First-principles data

HSE06 predicts that a sheet of GeSe has a CBM depth below vacuum of 3.23 eV.
PBE gives EuMg [Pm-3m] ([001] axis strained uniaxially by -2%) a mass per unit volume of 4.602 g/cc, a mean NN distance of 3.458 Å, a d_min(Mg–first shell) of 3.458 Å, a maximum first-shell Mg–neighbour separation r_max of 3.458 Å and a mean ε_trans of 0.726 %.
PBEsol predicts that ordered ZnSe0.5Te0.5 [P3m1] has a mean atomic volume of 25.2 Å3/atom.
PBEsol gives pyrochlore Ti2Yb2O7 a cell length a of 9.944 Å, a mass per unit volume of 7.481 g/cc, a mean NN distance of 2.002 Å, a d_min(Ti–first shell) of 1.945 Å and a maximum first-shell Ti–neighbour separation r_max of 1.945 Å. Measurements on Ti2Yb2O7 (Fd-3m) find a = 10.03 Å (cubic pyrochlore, 300 K, powder X-ray diffraction) and a density of 7310 kg/m³, or 7.31 g/cm³.
MACE-MPA-0 (machine-learned potential) gives SnTiSe [P3m1] a formation energy of -0.54 eV/atom.
r2SCAN gives LuYSi2O7 [C2] ([001] axis strained uniaxially by +0.8%) a mean atomic volume of 12.8 Å3/atom.
PBEsol gives Ti2CoCu [P4/mmm] (+2% biaxial strain in the (100) plane) a total magnetic moment per atom of 0.09 μB/atom.
optB88-vdW gives 2H-AlCuO2 (biaxial ε∥ = -3.6%, (0001) plane) a strain energy of 30.85 meV/atom and a ⟨σ∥⟩ (tension positive) of -14.45 GPa.
SevenNet-l3i5 (machine-learned potential) predicts that Mg3Sn2O5 [I4/mmm] (remark: doubtful: it relaxed to a cell whose proportions differ from the given one's by over 8%) has an elastic modulus C44 of 0.64 GPa and a Poisson's ratio (Voigt–Reuss–Hill average) of 0.289.
MACE-MPA-0 (machine-learned potential) predicts that NbHfCaRbO6 [F-43m] (remark: without LO-TO splitting) has a highest optical phonon frequency at Γ of 841 1/cm.
PBE predicts that InScN2 [R3m] has a wavenumber of the lowest-lying optical phonon at the Brillouin zone centre (negative if imaginary) of 67.60 1/cm.
r2SCAN+D3(BJ) predicts that 1T-TiTe2 (biaxial ε∥ = -1.6%, (0001) plane) has a mean atomic volume of 26.5 Å3/atom. Measurements on unstrained TiTe2 (P-3m1) find a volume of 26.76 Å³/atom (diffraction).